Task: estimate the hybrid DFT (HSE06) result for a neutral Sb antisite on the In site (Sb_{In}) (next to 3 As and 1 Sb) in ordered In0.25Al0.75As0.125Sb0.875 (space group P3m1) (48-atom supercell).
Answer: calculated widest gap near the Fermi level 0.874 eV and calculated gap between filled and empty levels 0.874 eV

Task: estimate the DFT (LDA) result for Co substituting for Ga in CaGaAlS4 (space group C2/c) (1 in 6).
Answer: calculated widest gap near the Fermi level 0.452 eV and calculated gap between filled and empty levels 0.452 eV

Task: estimate the BLYP result for Hg substituting for Cd (site 1 of 3) in MgCd3Zn2O6 (space group Cm) (1 in 6).
Answer: calculated widest gap near the Fermi level 0.376 eV and calculated gap between filled and empty levels 0.376 eV

Task: estimate the DFT (PBEsol) result for a neutral S vacancy in AuAlS2 (space group P2/c) (32-atom cell).
Answer: calculated widest gap near the Fermi level 1.040 eV and calculated gap between filled and empty levels 1.040 eV

Task: estimate the HISS result for Se substituting for Cu in spinel GeCu2O4 (space group I41/amd) (1 in 8) (remark: not the ground state).
Answer: calculated widest gap near the Fermi level 2.986 eV, calculated gap between filled and empty levels 2.986 eV, net spin moment of the cell 7 μB and largest spin moment on one atom 0.787 μB

Q: What does hybrid DFT (HSE06) give for a Sr substitutional on Na (Sr_{Na}) in Na2UO4 (space group Pbam) (1-in-8 replacement)?
A: The calculated widest gap near the Fermi level is 2.457 eV, the calculated gap between filled and empty levels is 0.000 eV, the net spin moment of the cell is 1 μB and the largest spin moment on one atom is 0.542 μB.

Q: What does DFT (r2SCAN) give for a neutral vacant Cd site (Va_{Cd}) in Be2CdZn2Se5 (space group R3m) (40-atom supercell)?
A: The calculated widest gap near the Fermi level is 2.135 eV and the calculated gap between filled and empty levels is 0.000 eV.

Q: What does hybrid DFT (HSE06) give for a neutral Ge antisite on the Si site (Ge_{Si}) (site 4 of 6) in ordered Sn0.125Ge0.125Si0.75 (space group P3m1) (32-atom supercell)?
A: The calculated widest gap near the Fermi level is 0.365 eV and the calculated gap between filled and empty levels is 0.365 eV.

In experiments on Ga2Te5 (I4/m), the smallest direct gap is 1.36 eV (film, optical absorption corrected for scattering).
Task: estimate the DFT (LDA) result for Zn substituting for Ga in Ga2Te5 (space group I4/m) (12.5% Zn).
Answer: calculated widest gap near the Fermi level 0.661 eV and calculated gap between filled and empty levels 0.000 eV

Task: estimate the hybrid DFT (HSE06) result for a Se substitutional on N (Se_{N}) (next to 1 Al, 4 Sc and 1 Y) in YSc2AlN4 (space group Cmmm) (1-in-16 replacement).
Answer: calculated widest gap near the Fermi level 1.133 eV and calculated gap between filled and empty levels 0.000 eV

Task: estimate the r2SCAN+rVV10 result for a neutral vacant Lu site (Va_{Lu}) in CaLu2O4 (space group Fd-3m) (28-atom supercell).
Answer: calculated widest gap near the Fermi level 3.829 eV and calculated gap between filled and empty levels 0.000 eV

Task: estimate the RS-DDH result for Ca3GeN3 (space group R-3) (remark: doubtful).
Answer: calculated widest gap near the Fermi level 1.492 eV

Task: estimate the DFT (PBEsol) result for ordered In0.5Ga0.5P0.75As0.25 (space group Amm2).
Answer: calculated widest gap near the Fermi level 0.564 eV and calculated gap between filled and empty levels 0.564 eV

Q: What does HSEsol give for a neutral vacant Sr site (Va_{Sr}) in BaSrSi (space group Pnma) (24-atom supercell) (remark: doubtful: the moment doesn't fit the electron count, so bands are partly filled on this k-mesh)?
A: The calculated widest gap near the Fermi level is 0.297 eV, the calculated gap between filled and empty levels is 0.000 eV, the net spin moment of the cell is 1.5 μB and the largest spin moment on one atom is 0.390 μB.

Task: estimate the DFT (PBEsol) result for SnZnO2 (space group Pm).
Answer: calculated widest gap near the Fermi level 0.969 eV and calculated gap between filled and empty levels 0.969 eV

Q: What does hybrid DFT (HSE06) give for NaAgC2N2 (space group R-3m)?
A: The calculated widest gap near the Fermi level is 3.675 eV and the calculated gap between filled and empty levels is 3.675 eV.